Simulation summary

Within HSE06@PBE, SnSi$_{2}$ (space group Cm, #8) is found to have a calculated band gap of 0.78 eV.
A sheet of MoS2 (+3% uniaxial strain along a shortest lattice vector, other dimensions held) was studied in PET-OMAD-S (machine-learned potential) (remark: without LO-TO splitting), where its highest zone-center phonon equals 454 cm⁻¹.
ordered Si$_{0.5}$Ge$_{0.125}$Sn$_{0.375}$ (space group P2, #3) was studied in TPSS, where its density of states within about 0.2 eV of the Fermi level equals 0.028 states/eV per atom.
MgZrTa$_{2}$O$_{8}$ (space group Cm, #8) (+3% biaxial strain in the (001) plane, other dimensions held) was studied in DFT (PBE), where its mean in-plane stress, positive in tension equals 8.832 GPa.
BaAg$_{2}$O$_{2}$ (space group P$\bar{3}$m1, #164) was studied in DFT (PBE), where its formation energy equals -0.94 eV per atom.
Li$_{2}$SrGa$_{2}$ (space group I4/mmm, #139) (+3% biaxial strain in the (001) plane, other dimensions held) was studied in PET-OMat-S (machine-learned potential), where its energy relative to the unstrained cell equals 8.095 meV/atom and its mean in-plane stress, positive in tension equals 1.785 GPa.
4H-GeC (space group P63mc) was studied in GFN1-xTB (tight binding), where its volume equals 12.4 Å³ per atom.
Mo3ReS8 (space group Imm2) (+2% biaxial strain in the (001) plane) was studied in PBE+D3(BJ), where its lattice constant a equals 3.196 Å, its lattice constant b equals 24.58 Å, its lattice constant c equals 5.422 Å, its density equals 5.696 g/cm³, its mean distance to the nearest neighbour equals 2.392 Å and its shortest distance from Re to its first shell of neighbours equals 2.367 Å.
V$_{2}$TaTiC$_{4}$ (space group P2/c, #13) was studied in DFT (PBE), where its density of states within about 0.4 eV of the Fermi level equals 0.427 states/eV per atom.
Within DFT (PBEsol), a sheet of NiPd5Br2 is found to have a calculated band gap of 0.00 eV.
ordered NbS$_{0.25}$Se$_{1.75}$ (space group P3m1, #156) (-3% biaxial strain in the (0001) plane) was studied in GFN1-xTB (tight binding), where its density of states within about 0.4 eV of the Fermi level equals 1.051 states/eV per atom, its energy relative to the unstrained cell equals 9.891 meV/atom and its mean in-plane stress, positive in tension equals -3.369 GPa.
Within DFT (PBE), CaMnSi (space group P4/nmm, #129) (+1.5% uniaxial strain along [001]) is found to have a volume of 20.2 Å³ per atom. In experiments on unstrained CaMnSi (P4/nmm), the volume is 20.82 Å³/atom (diffraction).
NiMn$_{2}$SnO$_{6}$ (space group R3, #146) (+1.5% biaxial strain in the (0001) plane) was studied in MACE-MPA-0 (machine-learned potential), where its energy relative to the unstrained cell equals 4.959 meV/atom and its mean in-plane stress, positive in tension equals 4.724 GPa.
Within DFT (r2SCAN), Li$_{3}$Al$_{2}$ (space group R$\bar{3}$m, #166) is found to have a density of states within about 0.2 eV of the Fermi level of 0.182 states/eV per atom.
Within GW (G0W0 from PBE), SrMg$_{2}$Sb$_{2}$ (space group P$\bar{3}$m1, #164) is found to have a calculated band gap of 1.62 eV.
ScSi$_{2}$TaO$_{8}$ (space group I$\bar{4}$m2, #119) (+1.5% biaxial strain in the (110) plane, other dimensions held) was studied in rSCAN, where its hole mass (harmonic mean over directions) equals 2.548 m_e.